Computed values

## CsPbCl2Br (P4/mmm), -3% uniaxial strain along [100]
GGA-PBE results
lowest optical phonon at the zone centre (negative if imaginary): -40.83 cm⁻¹

## TiTaW (Imma), -2.4% uniaxial strain parallel to [001]
EAM (force field) results
energy relative to the unstrained cell: 5.116 meV/atom
uniaxial stress, positive in tension: -3.697 GPa

## NbSiC₂ (P3m1)
GGA-PBE results
volume: 12.4 Å³ per atom

## Na₂MgZnAs₂ (P4̄m2), -2% equibiaxial strain in (001)
PET-MAD-S 1.6 (machine-learned potential) results
energy relative to the unstrained cell: 5.010 meV/atom
mean in-plane stress, positive in tension: -1.971 GPa

## ferroelectric lithium niobate, +2.4% uniaxial strain parallel to [0001]
WC results
remark: doubtful
electron effective mass: 1.22 electron masses

## cubic CsCdCl3 (Pm-3m), +3% biaxial strain in the (001) plane, other dimensions held
mBJ results
calculated band gap: 3.74 eV
measured: unstrained CsCdCl3 (P63/mmc): optical gap 4.75 eV (optical absorption)

## scandium tantalate (P4̄m2), P = 3 GPa
PET-OMat-S (machine-learned potential) results
volume: 10.6 Å³ per atom

## Ge₄SSe₂Te (Pm)
rSCAN results
hole mass (harmonic mean over directions): 0.451 m_e